DFT results

With HSE06, we obtain for Au5Ga3 (P4/mmm) a computed band gap of 0.0 eV. With SevenNet-0 (machine-learned potential), we obtain for CuZrF6 (I4/m) (remark: doubtful: it includes the strain energy of another functional's geometry) a formation energy of -2.8 eV per atom. With PBEsol+DMFT, we obtain for Mo2InGaO8 (Imm2) a largest lasting moment of a d shell in the paramagnet of 1.384 μB and a largest instantaneous moment of a d shell of 1.968 μB. With HSE06, we obtain for CrIn (Fd-3m) a formation energy of 0.1 eV per atom. Calculations on CH3N3O2Se (P-1) (P = 2 GPa) with HSE06+D3(BJ) yield a computed smallest direct gap of 5.021 eV. Calculations on Co2WAl3 (P-4m2) with LDA yield a density of states within about 0.2 eV of the Fermi level of 0.944 states/eV per atom. Calculations on IrAl2 (Fm-3m) with HSE06 yield a formation energy of -0.8 eV per atom. Calculations on Ba2ScBiN6 (P4/mmm) (+0.8% uniaxial deformation along [110]) with HSE06 yield a density of states within about 0.2 eV of the Fermi level of 0.788 states/eV per atom, an energy relative to the unstrained cell of -0.634 meV/atom and a uniaxial stress, positive in tension of -0.937 GPa. With PBEsol, we obtain for Rb2VCl2Br4 (I4/mmm) (spins parallel) a magnetic moment of 0.1 μB per atom. Calculations on Pt4CuAl3 (Pmmm) (P = 1.5 GPa) with HSE06 yield a computed band gap of 0.0 eV. Calculations on CmS2 (P21/m) (-1.6% uniaxial strain along [001]) with PBEsol+D4 yield a volume of 19 Å³ per atom. Calculations on Na2Zn2GeSn (P-6m2) with PBEsol+SOC yield a density of states within about 0.2 eV of the Fermi level of 0.304 states/eV per atom. Calculations on PtCo2PdNi4 (Pmmm) (-1% uniaxial deformation along [100]) with EAM (force field) yield an energy relative to the unstrained cell of 0.339 meV/atom and a uniaxial stress, positive in tension of -0.885 GPa. Calculations on C14H9I (Pnma) (P = 6 GPa) with vdW-DF3-opt1 (remark: doubtful) yield a hole mass (harmonic mean over directions) of 1.442 m_e. Calculations on Ag2Pt2Ga (Immm) with r²SCAN yield a density of states within about 0.2 eV of the Fermi level of 0.223 states/eV per atom. Calculations on SmCuO3 (Pm-3m) with PBEsol yield a volume of 11 Å³ per atom. Calculations on MoAg4 (I4/mmm) with PBEsol yield a formation energy of 0.2 eV per atom. Calculations on Cu2MnSiS3Se (Cm) (with the lattice vectors of Cu2CdSiS3Se) with PBEsol+DMFT yield a largest lasting moment of a d shell in the paramagnet of 4.806 μB and a largest instantaneous moment of a d shell of 4.827 μB. Calculations on Nb3TiSi2Sn2 (P-6m2) with MACE-MPA-0 (machine-learned potential) yield a shear modulus (Hill average) of 65.84 GPa, a Young's modulus (Hill average) of 168.2 GPa, a highest zone-centre vibration of the computed cell of 367.4 cm⁻¹, an energy relative to the P3m1 order of 0.302 meV/atom, a Poisson's ratio (Hill average) of 0.277 and a longitudinal speed of sound in a polycrystal of 5.602 km/s. Calculations on C2H6Cd (P21/c) (+6.75% shear strain between [010] and [100]) with HSE06+D3 (remark: doubtful) yield a hole mass (harmonic mean over directions) of 1.254 m_e. With r²SCAN, we obtain for WRu3FeSi5 (P4mm) a volume of 12 Å³ per atom. With PBEsol, we obtain for MnNi12Ag3 (P4/mmm) a magnetic moment of 0.6 μB per atom. With SevenNet-l3i5 (machine-learned potential), we obtain for Si3Sn (Fm-3m) a volume of 18 Å³ per atom. Calculations on MgZnPb4Sn2Se4S4 (Pm) (P = 4 GPa) with HSE06 yield a computed band gap of 0.3 eV. With HSE06, we obtain for Al5CuSe6S2 (R3m) a computed smallest direct gap of 1.848 eV. Calculations on NaKIn2O2 (Cm) with r²SCAN yield a density of 4.293 g/cm³, a mean distance to the nearest neighbour of 2.336 Å, a lattice constant a of 12.55 Å, a lattice constant b of 3.415 Å, a lattice constant c of 6.051 Å and a β of the conventional cell of 105.0 °. Calculations on Sn2NiF6 (P-3) (collinear AFM, moments changing sign from one (10-10) plane to the next) with r²SCAN+rVV10 yield a volume of 14 Å³ per atom. Calculations on Al2PAs (R3m) with LDA yield a computed band gap of 1.2 eV. Calculations on Ba2PbMoO6 (C2/m) with r²SCAN yield a volume of 16 Å³ per atom. Calculations on In2PbF4 (I4/mmm) with LDA yield a computed band gap of 0.6 eV. With r²SCAN, we obtain for Ti3Ru (P4/mmm) a formation energy of -0.4 eV per atom. With r²SCAN, we obtain for PbSnO3 (Fd-3m) (P = 6 GPa) a lattice constant a of 10.48 Å, a density of 8.627 g/cm³, a mean distance to the nearest neighbour of 2.143 Å and a shortest distance from Pb to another atom of 2.563 Å. Measurements on PbSnO3 (phase not stated) at ambient pressure find a density of 8.1 g/cm³. Measurements on PbSnO3 (Fd-3m) at ambient pressure find a = 10.719 Å (diffraction).